DFT results

## cubic zirconium(III) nitride
PET-MAD-S 1.6 (machine-learned potential) results
volume per atom: 12 Å^3/atom
observed: volume = 11.99 Å³/atom (diffraction)

## Sn₂CuIn (P6̄m2, No. 187)
GGA-PBEsol results
density of states within about 0.2 eV of the Fermi energy: 0.416 states/eV per atom
free-carrier plasma energy averaged over all directions: 8.030 eV
in-plane Drude plasma frequency: 8.272 eV
c-axis unscreened plasma energy: 7.522 eV
direction-averaged ρλ: 9.157 10⁻¹⁶ Ω m²
basal-plane resistivity scaling figure of merit (ρ0λ): 8.827 10⁻¹⁶ Ω m²

## CdZnS₂ (P3m1, No. 156)
PBE0@PBE results
computed bandgap: 3.2 eV

## HfWC (P3m1, No. 156)
r²SCAN results
K0: 249 GPa

## rhombohedral tetraaluminium tricarbide, +2.4% [0001] uniaxial strain, lateral dimensions fixed
HSE results
computed bandgap: 2.1 eV
observed: unstrained Al4C3 (R-3m): band gap = 2.3 eV (single crystal, optical absorption)

## rock-salt lanthanum monosulphide, at 1.5 GPa
GGA-PBEsol results
electron-phonon coupling constant λ: 0.340
electronic mean free path at T = 300 K: 8.473 nm

## Zn2STe (P3m1), +2% biaxial strain in the (0001) plane
GGA-PBEsol results
strain along the (0001) plane normal: -1.135 %

## TiTaCN (P4/mmm, No. 123)
PET-OMAD-S (machine-learned potential) results
C44: 114.1 GPa
νH: 0.266
polycrystalline longitudinal elastic wave velocity vl: 6.885 km/s
transverse sound velocity vt of the polycrystalline aggregate: 3.887 km/s
elastic Debye temperature θD: 593.9 K

## HfMoCP (P3m1, No. 156)
GGA-PBEsol results
lowest Γ-point phonon frequency excluding acoustic modes (imaginary reported as negative): 131.1 cm-1
ab-plane electron-phonon resistivity at 300 K: 36.64 micro-ohm cm
ρph(300 K) along c: 282.0 micro-ohm cm
electron-phonon coupling constant λ: 0.452
electronic mean free path at T = 300 K: 3.555 nm

## Ba₃Al₃Si₂GeH₃ (R3, No. 146)
GGA-PBE results
volume per atom: 21 Å^3/atom

## NaAlSi (P4/nmm, No. 129), +1% biaxial strain parallel to (001)
GGA-PBE results
computed bandgap: 0.0 eV
observed: unstrained NaAlSi (P4/nmm): band gap = 0 eV (a metal, no gap)

## VNbC (P3m1, No. 156), lattice fixed to that of TaNbC
GGA-PBEsol results
C33: 238.7 GPa
C44: 33.90 GPa
free-carrier plasma energy averaged over all directions: 2.314 eV
direction-averaged ρλ: 25.81 10⁻¹⁶ Ω m²
basal-plane resistivity scaling figure of merit (ρ0λ): 27.00 10⁻¹⁶ Ω m²
νH: 0.283

## Mg3Sb2 (P-3m1), at 2 GPa
PBE+D2 results
volume per atom: 25 Å^3/atom
observed: Mg3Sb2 (P-3m1) at ambient pressure: volume = 26.18 Å³/atom (diffraction)

## TaNbC (P3m1, No. 156)
PET-OMat-S (machine-learned potential) results
volume per atom: 14 Å^3/atom

## bcc indium metal
PW91 results
volume per atom: 27 Å^3/atom
observed: In (I4/mmm): volume = 26.14 Å³/atom (diffraction)

## Ti₂AlC MAX phase, -1% biaxial strain parallel to (0001)
GGA-PBEsol results
ρ(300 K): 11 micro-ohm cm
observed: unstrained Ti2AlC (211 MAX phase, P63/mmc): resistivity = 36 μΩ cm (300 K)